Cs₂Mo₄O₁₃ (space group R3, rhombohedral) by r2SCAN+U → atomic volume 16.8 Å3/atom
BaZr2CoNiBiSb2 (space group P3m1) by r²SCAN → atomic volume 24.4 Å3/atom
BaAg₂SnTe₄ (space group I222, orthorhombic) by r2SCAN+rVV10 → atomic volume 33.5 Å3/atom
RaPbO₃ (space group I4/mcm, tetragonal) by r²SCAN → atomic volume 16.4 Å3/atom
Sr₂TiTaO₆ (space group Fm3̄m, cubic) by r2SCAN+rVV10 → atomic volume 12.5 Å3/atom
NaCa₄AlAs₄ (space group Cm, monoclinic) by HSE06 → atomic volume 26.5 Å3/atom
MnCu₃ (space group P4/mmm, tetragonal) by r²SCAN → atomic volume 12.2 Å3/atom
BeB2CN4 (space group I-42m) by r²SCAN → atomic volume 6.0 Å3/atom
LiPt₂Ga₄ (space group R3̄m, rhombohedral) by r²SCAN → atomic volume 15.6 Å3/atom
Hf₂S (space group P6₃/mmc, hexagonal) by r²SCAN → atomic volume 19.4 Å3/atom
Fe₃Co₂NiSi₂ (space group P4̄m2, tetragonal) by r²SCAN → atomic volume 11.0 Å3/atom
NaAlF₄ (space group Cmcm, orthorhombic) by r2SCAN+rVV10 → atomic volume 11.6 Å3/atom [experimental value: volume = 11.86 Å³/atom (293 K, diffraction)]
SrSi₂ (space group P4₂/mmc, tetragonal) by r²SCAN → atomic volume 23.0 Å3/atom [experimental value: SrSi2 (P4132): volume = 23.26 Å³/atom (diffraction)]
Cu₂HfO₃ (space group P6₃cm, hexagonal) by r2SCAN+U → atomic volume 13.5 Å3/atom
NaZnSnSb (space group P2₁2₁2₁, orthorhombic) by r2SCANh → atomic volume 26.4 Å3/atom
MoCrC₂ (space group P6̄m2, hexagonal) by r²SCAN → atomic volume 9.3 Å3/atom
Mg₄HgCd₂ZnSb₁₆ (space group I222, orthorhombic) by r2SCAN+rVV10 → atomic volume 30.6 Å3/atom
SiC₉ (space group Pnnm, orthorhombic) by r2SCAN+rVV10 → atomic volume 8.8 Å3/atom
Na2WOF6 (space group Cm) by r2SCAN+U+rVV10 → atomic volume 13.6 Å3/atom
CuVO₂ (space group C2/m, monoclinic) by r2SCAN+U → atomic volume 11.3 Å3/atom
ZrAlSi (space group Cmcm, orthorhombic) by r²SCAN → atomic volume 17.5 Å3/atom
Ba₆Bi₃O₂ (space group I4/mmm, tetragonal) by r2SCAN+rVV10 → atomic volume 36.3 Å3/atom
LiMgCuGa (space group P6₃mc, hexagonal) by r²SCAN → atomic volume 16.0 Å3/atom
VBe₂C₂ (space group P6₃/mmc, hexagonal) by r²SCAN → atomic volume 7.6 Å3/atom
IrMoO₄ (space group Cmmm, orthorhombic) by r2SCAN+U → atomic volume 11.1 Å3/atom
wolframite-type MnMoO₄ (space group P2/c, monoclinic) by r²SCAN → atomic volume 11.2 Å3/atom [experimental value: MnMoO4 (C2/m): volume = 14.23 Å³/atom (diffraction)]
LaCoGe (space group P-62m) by r²SCAN → atomic volume 21.5 Å3/atom [experimental value: LaCoGe (P4/nmm): volume = 20.60 Å³/atom (diffraction)]
Hg₂Zn₃S₅ (space group C2, monoclinic) by r2SCANh → atomic volume 21.8 Å3/atom
CaPd₅ (space group P6/mmm, hexagonal) by r²SCAN → atomic volume 17.9 Å3/atom [experimental value: volume = 16.15 Å³/atom (diffraction)]
Bi₂Th₂O₆Se (space group I4/mmm, tetragonal) by HSE06 → atomic volume 16.4 Å3/atom
C₂₉H₄ (space group P1̄, triclinic) by r²SCAN → atomic volume 8.7 Å3/atom
alpha-Li2IrO3 (space group C2/m) by r2SCAN+rVV10 → atomic volume 8.8 Å3/atom